First-principles data

Compound & Symmetry & System & experiment & Theory & Cell volume per atom [Å³ per atom] \\
\hline
Ni3B2 & P4/mbm & - & - & r2SCAN & 8 \\
magnesium nickel manganese oxide Mg4NiMn3O8 & R-3m & - & - & r2SCAN+U & 10 \\
Hg4Se3IF & P-43m & - & - & r2SCAN+rVV10 & 29 \\
zirconium nickel aluminum silicide Zr9Ni9Al2Si7 & P-6m2 & - & - & r2SCAN & 15 \\
PON & I212121 & - & - & r2SCAN & 12 \\
iridium vanadium oxide IrV2O6 & C2/m & - & - & r2SCAN & 10 \\
LuScCr4Si4 & C2/m & - & - & r2SCAN & 16 \\
TaCo3Ru4 intermetallic & Im-3m & spin-paired calculation & - & r2SCAN & 13 \\
Ti3Ru2Ir3Si2O20 & Cmmm & - & - & r2SCAN+U & 10 \\
Ba3Fe2Sc2P2O5 & I4/mmm & - & - & r2SCAN & 17 \\
manganese antimonide MnSb2 & Pa-3 & - & - & r2SCAN & 24 \\
silver titanium oxide AgTiO2 & P2/m & - & - & r2SCAN+U & 13 \\
Ga5Ge2 & P4/mmm & - & - & r2SCAN & 19 \\
CoTcO3 & R-3 & - & - & r2SCAN & 10 \\
sodium lead sulfide Na3PbS & R-3m & - & - & r2SCAN+rVV10 & 26 \\
AlAsO4 & Cmmm & - & AlAsO4 (P3121): volume 13.68 Å³/atom (diffraction) & SCAN & 9 \\